Calculated properties

With GGA-PBEsol, we obtain for In2AlP2As (space group P-3m1) a (ρλ)_ab of 13.14 10⁻¹⁶ Ω m², a (ρλ)_c of 13.42 10⁻¹⁶ Ω m², a Poisson's ratio (Hill) of 0.314, an isotropic aggregate VP of 4.928 km s⁻¹, an aggregate shear-wave velocity VS of 2.567 km s⁻¹ and a Debye temperature from elastic wave velocities of 317.4 K.

Calculations on InGa4PBi4 (space group No. 160) with r²SCAN yield a density of electronic states g(E) within roughly 0.2 eV on either side of the Fermi level of 0.110 states/eV per atom.

With mTASK, we obtain for MgCd3Se2Te2 (space group Cmm2) a me* of 0.19 m_0.

In the lab, ZnP2 (P43212) shows a refractive index of 3.28 (single crystal, at 632.8 nm, in the basal plane, 293 K). With GGA-PBEsol, we obtain for α-zinc diphosphide a softest optical mode frequency at q = 0 (negative if unstable) of 57.55 cm^-1, an average high-frequency dielectric constant of 10.31 and an orientationally averaged refractive index in the long-wavelength limit of 3.211.